DFT results

Crystal; Symmetry; System; Functional; Remark; Result; experiment
PdPtAsI; R3m; sheet, 1 layer; PBE+D3(BJ); -; computed E_gap 0.0 eV; -
Ga2Al3As5; -; thin film exposing the (100) face, ~8 Å slab cut parallel to {110} of the cubic parent structure, with Sb occupying the outermost As sites; DFT (PBEsol); -; computed E_gap 0.6 eV; -
BaSnO2; P4mm; In_Ba, x_In = 25%; DFT (PBEsol); -; "lattice parameter along the a axis 4.051 angstrom; c lattice constant 4.529 angstrom; average distance from the dopant site to its 4 nearest neighbors 2.248 angstrom; volumetric strain based on volume per atom 2.759 %"; -
La2YLuO6; P3m1; -; DFT (PBEsol); -; "elastic stiffness c33 153.6 GPa; elastic stiffness c44 71.37 GPa; νH 0.377; longitudinal sound velocity vl (polycrystalline) 4.989 km/s; polycrystalline transverse sound velocity 2.216 km/s; θD from the mean sound velocity 305.6 K"; -
Bi2AsSb3Se4Te5; -; 2D slab; vdW-DF-C09; doubtful; IP 5.0 eV; -
NbTiO4; I-4m2; -; DFT (PBE); -; V/N 13 Å^3/atom; -
Ge2PbC3; P3m1; -; r2SCAN meta-GGA; -; "lattice parameter along the a axis 3.395 angstrom; c lattice constant 8.669 angstrom"; -
TiZr2S6; -; 2D slab; HSE06 hybrid DFT; -; IP 6.7 eV; -
ZrTi2Si3O12; P1; -; PBE+U; -; E_mix (ref. TiSiO4 and ZrSiO4, both P2) -1.887 meV per atom; -
BaSrCa8; P4/m; (110) surface, 12.4 Å film; DFT (PBEsol); -; surface energy σ 0.6 J/m²; -
Hg5Se2Te3; R3m; -; PET-MAD-S 1.6 (machine-learned potential); -; "isotropic shear modulus μ (Hill approximation) 10.94 GPa; Young's modulus (Voigt–Reuss–Hill average) 30.11 GPa; elastic stiffness c11 60.18 GPa; elastic stiffness c12 31.63 GPa; elastic stiffness c13 29.16 GPa; elastic stiffness c33 65.13 GPa"; -
PbSnNF; Pmm2; 2D slab, layer count 2; rev-vdW-DF2; -; "mean nearest-neighbour (NN) spacing 2.273 angstrom; height difference Δz between the highest and lowest atoms 7.713 angstrom; mean interlayer distance 5.145 angstrom"; -
In3GaO6; R3; Zn substituting for In (site 3 of 3), 1 in 12; MACE-MPA-0 (machine-learned potential); -; substitution energy 1.3 eV; -
GaP (0001) surface; R-3m; film 6.3 angstroms in thickness; PBEsol+D3+SOC; -; computed E_gap 1.6 eV; bulk GaP (phase not stated): band gap = 2.24 eV (indirect, approximate)
LiCd; P4/mmm; -; MACE-MPA-0 (machine-learned potential); doubtful: the cell and its end members may not have kept one structure; ΔE_mix vs. Fm-3m Li and Fm-3m Cd -266.2 meV per atom; -
SrCdF4 (11-20) surface; R-3m; film 4.0 angstroms in thickness; DFT (PBEsol); -; electron affinity (EA) 2.7 eV; -
H4SnN2F2; C2/m; -; rev-vdW-DF2; -; "lattice parameter along the a axis 10.72 angstrom; b lattice parameter 3.290 angstrom; c lattice constant 5.025 angstrom"; a = 10.702, c = 5.05 Å (powder diffraction, on the paper's own axes)
Hf2TiS6; P-3m1; neutral S vacancy (site 2 of 3), 36-atom cell; PBE+D3(BJ); -; "mean radial shift ⟨Δr⟩ of the defect's first neighbours (negative if inward) 0.266 angstrom; greatest distance moved by any host atom 0.271 angstrom"; -
NiPt (11-20) surface; P-6m2; film 6.8 angstroms in thickness; MACE-MPA-0 (machine-learned potential); -; surface energy σ 1.9 J/m²; -
zincblende AlP (110) surface; -; film 9.7 angstroms in thickness; HSE06 hybrid DFT; -; computed E_gap 1.7 eV; bulk AlP (F-43m): band gap = 2.45 eV (300 K, indirect absorption edge)
CoAlO3; R-3; (0001) surface, 8.6 Å film; DFT (PBE); -; IP 6.9 eV; -
Ag2Se; P212121; S substituting for Se, 1 in 8; BLYP+D3; doubtful: it includes the strain energy of another functional's geometry; substitution energy -0.1 eV; -
TaWS4; Pmma; sheet, 2 layers; optB88-vdW; -; density of states within about 0.2 eV of the Fermi energy 0.422 states/eV per atom; -
CdTiO3; Imma; V_Ti⁰, 40-atom cell, μi = μi(pure element); DFT (PBEsol); -; formation energy E_f 15.1 eV; -
TiCu6Ga; P4/mmm; -; DFT (PBE); -; "lattice parameter along the a axis 3.851 angstrom; c lattice constant 6.957 angstrom"; -
Hg2PBr; R3m; -; DFT (PBEsol); -; "lattice parameter along the a axis 4.312 angstrom; c lattice constant 21.92 angstrom; D_calc 7.230 g cm⁻³; mean nearest-neighbour (NN) spacing 2.563 angstrom; smallest interatomic separation 2.433 angstrom"; -
rocksalt NaF (001) surface; -; film 7.0 angstroms in thickness; rSCAN; -; electron affinity (EA) 0.8 eV; -
InGaBi2 (001) surface; P-4m2; film 4.7 angstroms in thickness; DFT-LDA; -; surface energy σ 0.4 J/m²; -
PtSSe; -; As_S in a sheet, x_As = 25%; r2SCAN meta-GGA; doubtful; vacuum work function 5.9 eV; -
TeI; -; Cl substituting for I (2-fold site) in a sheet, 1 in 16; PBEsol+D3; -; electron affinity (EA) 4.7 eV; -
Re2MoO9; Cmmm; neutral O vacancy (site 3 of 4), 24-atom cell, from the pure elements; DFT (PBE); doubtful: it includes the strain energy of another functional's geometry; formation energy E_f 3.5 eV; -
SnSi5C6; P3m1; C_Si⁰ (site 4 of 5), calculated in a cell of 36 atoms; DFT (PBE); -; "mean radial shift ⟨Δr⟩ of the defect's first neighbours (negative if inward) -0.217 angstrom; greatest distance moved by any host atom 0.260 angstrom"; -